How well do first-principles methods describe C4H7NO2S (P212121)?

Volume: expt.: 9.34 Å³/atom (293 K, diffraction) | calculated: r2SCAN+rVV10 8.85 Å³/atom